Calculated properties

We ran PBEsol on Ta₄Mo₃ (R3m) and found that its volume is 16.5 Å³/atom.
We ran r2SCAN on sulfur substituting for boron in Mn₅B₂Ge (Fmmm) (1 out of 8) and found that its substitution energy is 0.89 eV.
When tantalum substituting for germanium in spinel nickel germanate (1 out of 4) is calculated with HSE06 (remark: doubtful: it includes the strain energy of another functional's geometry), the substitution energy is -1.31 eV.
We ran r²SCAN+SOC on antimony substituting for germanium in Pt₇AlGe₂ (I4/mmm) (1 out of 6) and found that its density of states within about 0.4 eV of the Fermi level is 0.402 states/eV per atom.
When Hg substituting for Ga in RhCoZnGa (F-43m) (1 in 8) is calculated with MACE-MPA-0 (machine-learned potential), the substitution energy is 2.22 eV.
When Cu₂As₂ClF₉ (P1) (long dopant–dopant distance) is calculated with PBEsol+SOC (remark: not the ground state; doubtful: the run may have ended in a false, metastable or unconverged electronic or spin state), the net spin moment of the cell is 1.991 μB, the largest spin moment on one atom is 0.646 μB and the largest orbital moment on one atom, in size is 0.053 μB.
We ran MS1 on MnFeNi₆ (P4/mmm) and found that its density of states within about 0.4 eV of the Fermi level is 0.514 states/eV per atom, its spin polarisation near the Fermi level is -30.16 % and its largest spin moment on one atom is 3.547 μB.
We ran optB88-vdW on the TaMn(110) surface (Pm-3m) (6.4 Å slab) and found that its density of states within about 0.2 eV of the Fermi level is 1.013 states/eV per atom, its spin polarisation near the Fermi level is -39.28 % and its largest spin moment on one atom is 1.401 μB.
When the InAl₂BAs₄(11-20) surface (R3m) (3.9 Å slab) is calculated with HSE06, the calculated band gap is 2.27 eV.
We ran r2SCAN on the Sr₅Mg(10-10) surface (P-62m) (6.1 Å slab) and found that its surface energy is 0.43 J/m2.
We ran r2SCAN on the SrScIn(100) surface (P4/nmm) (4.9 Å slab) and found that its electron affinity is 2.42 eV.
We ran HSE06 on iridium substituting for titanium in orthorhombic perovskite barium titanate (doped with 12.5% iridium) and found that its calculated gap between filled and empty levels is 1.117 eV, its net spin moment of the cell is 1 μB and its largest spin moment on one atom is 0.541 μB.
When the MgSc₂Co(110) surface (P4/mmm) (8.8 Å slab) is calculated with HISS, the calculated band gap is 0.00 eV.
When mercury substituting for aluminum (site 2 of 2) in D022 vanadium trialuminide (1 out of 27) is calculated with LDA, the density of states within about 0.4 eV of the Fermi level is 0.349 states/eV per atom.
When Cs₃Au₂I (C2/c) is calculated with PBE0, the calculated band gap is 4.05 eV.
When a substitutional arsenic atom in hcp ruthenium (P6₃/mmc) (1 out of 36) is calculated with optPBE-vdW, the density of states within about 0.4 eV of the Fermi level is 0.865 states/eV per atom.
When a two-dimensional structure of ZnPS₃ (R-3) (4-layer slab) is calculated with HSE06+D3, the ionization energy is 6.75 eV.
When FeGa₃ (iron trigallide) (P4₂/mnm) is calculated with SCAN+rVV10 (remark: doubtful: it includes the strain energy of another functional's geometry), the energy of formation is -0.19 eV/atom. In the lab, it shows a formation enthalpy of -99.2 kJ/mol, or -0.257 eV/atom (powder, 298 K, direct synthesis calorimetry).
We ran HSE06 on the (100) surface of WTiO4 (P21212) (9.3 Å film) and found that its calculated band gap is 0.90 eV.
We ran r2SCAN on a neutral Pd vacancy (next to 12 Pd) in Pd7Te (Fm-3m) (32-atom cell, Te-rich) and found that its defect formation energy is 1.18 eV.
When SrBi₂TiO₆ (R3) is calculated with r²SCAN+D3(BJ), the mean electronic relative permittivity is 5.660 and the long-wavelength refractive index (mean over directions) is 2.379.
When aluminum substituting for silicon in CaMnRuSi₂ (I-4m2) (1 out of 10) is calculated with PBEsol, the substitution energy is 1.33 eV.
We ran r2SCAN on a neutral vacant indium site in ordered Ag₃In₀.₅Al₀.₅ (R-3) (calculated in a cell of 32 atoms) and found that its density of states within about 0.4 eV of the Fermi level is 0.293 states/eV per atom.
When TaMoRh₈ (Cmmm) is calculated with vdW-DF-cx, the volume is 14.2 Å³/atom.